| Crystal | Space group | Case | Method | Remark | Result | measured |
|---|---|---|---|---|---|---|
| InAl3PSb3 | R3m | - | HSE06 | - | computed band gap 0.97 eV | - |
| Au2In2B | Immm | - | r2SCAN | - | volume 19.4 Å³ per atom | - |
| Sr4Sb2O | I4mm, no. 107 | - | SevenNet-l3i5 (machine-learned potential) | without LO-TO splitting | maximum zone-center phonon frequency (no LO-TO splitting) 294 cm^-1 | - |
| Cs2PbBr4 | C2/m, no. 12 | - | PBEsol | - | bulk elastic modulus 16 GPa | - |
| Ti2VAu | P42/mmc, no. 131 | - | optB88-vdW | - | heat of formation -0.28 eV/atom | - |
| Na2MoF5 | P4/mmm, no. 123 | - | HSE06 | not the ground state | volume 17.4 Å³ per atom | - |
| CaAuInGa | C2/m, no. 12 | at a pressure of 4.5 GPa | r2SCAN | without LO-TO splitting | maximum zone-center phonon frequency (no LO-TO splitting) 223 cm^-1 | - |
| B4N2PAs | R3m, no. 160 | -1% axial strain in the [0001] direction | r2SCAN | - | ΔE vs. the undeformed cell 1.686 meV per atom; axial stress under uniaxial loading (tensile positive) -5.886 GPa | - |
| Zn2Ge2P3Bi | C2, no. 5 | - | r2SCAN | - | CBM effective mass 0.08 mₑ | - |
| Br | P21/c | - | r2SCAN+D3(BJ) | - | volume 32.0 Å³ per atom | Br (Cmce): volume 32.99 Å³/atom (170 K, diffraction) |
| ScInZr2C4 | Cmmm, no. 65 | - | optB88-vdW | - | volume 13.3 Å³ per atom | - |
| InAlCl6 | C2 | +1% biaxial strain in the (001) plane | rVV10 | without LO-TO splitting | maximum zone-center phonon frequency (no LO-TO splitting) 344 cm^-1 | - |
| KRhSe2 | P-3m1, no. 164 | - | PBEsol | - | orientationally averaged effective hole mass (harmonic average) 1.291 mₑ; shear modulus (VRH average) 30.96 GPa; polycrystalline Young's modulus (Hill) 78.94 GPa; C11 114.9 GPa; C12 42.59 GPa | - |
| Ag2CdPbS2Se2 | Fmm2, no. 42 | - | SevenNet-l3i5 (machine-learned potential) | - | bulk elastic modulus 45 GPa | - |
| InGaAl2O6 | R-3, no. 148 | - | PBEsol | - | directionally averaged long-wavelength refractive index 1.941; refractive index difference n_e − n_o -0.048 | - |
| Bi3SbSe2Te4 | R3m, no. 160 | +1.5% axial strain in the [1-100] direction | PET-OMat-S+D3(BJ) (machine-learned potential) | without LO-TO splitting | maximum zone-center phonon frequency (no LO-TO splitting) 166 cm^-1 | - |
| Zr3NbC4 | Cmmm, no. 65 | - | BLYP | - | volume 13.0 Å³ per atom | - |
| AuCuCoSn | P3m1 | at 5 GPa | r2SCAN | - | lattice constant a 3.929 angstrom; lattice parameter c 4.871 angstrom; crystal density 11.18 g/cc; mean NN distance 2.479 angstrom; minimum first-shell coordination distance d_min of Au 2.556 angstrom; maximum first-shell Au–neighbour separation r_max 2.591 angstrom | - |
| InGa2Al2N5 | Imm2 | - | PBEsol | - | one-third of the trace of the high-frequency dielectric tensor 5.769; directionally averaged long-wavelength refractive index 2.402 | - |
| Mg2CdZnTe4 | Cm, no. 8 | +1.5% strain along [010], no Poisson relaxation | DD-RSH-CAM | - | computed band gap 2.67 eV | - |
| MoRuIrO6 | P3m1, no. 156 | +1% (0001) biaxial strain | HSE12s | - | N(E) within ~0.2 eV of E_F 0.166 states/eV per atom; spin polarization P close to the Fermi level 30.68 %; maximum spin magnetic moment on a single atom 1.402 μ_B; ΔE vs. the undeformed cell 3.870 meV per atom; average in-plane normal stress (+ tensile, − compressive) 6.511 GPa | - |
| TiCoAuGa | I-4m2, no. 119 | at a pressure of 4 GPa | PET-OMat-S (machine-learned potential) | doubtful: it relaxed to a cell whose proportions differ from the given one's by over 8%; without LO-TO splitting | maximum zone-center phonon frequency (no LO-TO splitting) 258 cm^-1 | - |
| AuCuGa2O4 | P-6m2, no. 187 | - | LDA+U | - | volume 11.2 Å³ per atom | - |
| In3GaS3Se3 | R3, no. 146 | - | LDA | - | heat of formation -0.55 eV/atom | - |
| Sc4AsSb3 | Cmmm, no. 65 | - | mBEEF | - | volume 24.0 Å³ per atom | - |
| SrCd2N2 | P-3m1, no. 164 | - | WC | - | computed band gap 0.00 eV | - |
| WPtAl | P4/nmm, no. 129 | - | EAM (force field) | - | C44 56.16 GPa; isotropic Poisson ratio (VRH) 0.373; speed of sound (longitudinal, polycrystalline) 3.626 km/s; transverse sound velocity v_t of the polycrystalline aggregate 1.633 km/s; θ_D from the mean sound velocity 217.6 K | - |
| Hf6Sc2In | Immm, no. 71 | - | HSE06 | - | computed band gap 0.00 eV | - |
| B2 ruthenium monoaluminide | Pm-3m, no. 221 | -3% axial strain in the [111] direction | r2SCAN | - | product of resistivity and electron mean free path in the ab plane 5.584 10⁻¹⁶ Ω m²; c-axis resistivity scaling figure of merit (ρ_0λ) 5.529 10⁻¹⁶ Ω m²; ΔE vs. the undeformed cell 14.15 meV per atom; axial stress under uniaxial loading (tensile positive) -11.93 GPa | - |
| GeSi10C | P3m1, no. 156 | +1.5% (11-20) biaxial strain | MACE-MPA-0 (machine-learned potential) | - | lowest zone-centre optic mode frequency (negative when imaginary) 58.38 cm^-1 | - |
| ScBa2TaO6 | Amm2, no. 38 | - | PET-MAD-S 1.6+D3(BJ) (machine-learned potential) | without LO-TO splitting | maximum zone-center phonon frequency (no LO-TO splitting) 741 cm^-1 | - |
| Pb3Sn2S3Se2 | R3m, no. 160 | at a pressure of 2 GPa | SevenNet-0 (machine-learned potential) | - | volume 26.4 Å³ per atom | - |